Computed values

| compound | symmetry | case | method | theoretical widest DOS gap near the Fermi level E_F [eV] | theoretical HOMO-LUMO gap [eV] | lab value |
|---|---|---|---|---|---|---|
| In2GaAl5N8 | Cm | neutral N vacancy (site 7 of 8), 32-atom cell | HSE06 | 2.386 | 0.000 | - |
| SnSSe | R3m | neutral missing selenium atom (site 1 of 2), 24-atom cell | GW (G0W0 from PBEsol) | 0.978 | 0.978 | SnSSe (alloy, P-3m1): band gap = 1.59 eV (nanostructure, diffuse reflectance) |
| bismuth niobate | P-1 | - | revM11 | 9.437 | 9.437 | band gap = 3.36 eV (powder, diffuse reflectance) |
| zinc molybdate | C2/m | neutral missing zinc atom (site 2 of 2), 24-atom cell | HSE06 | 3.948 | 3.948 | undoped ZnMoO4 (wolframite, P2/c): band gap = 3.22 eV |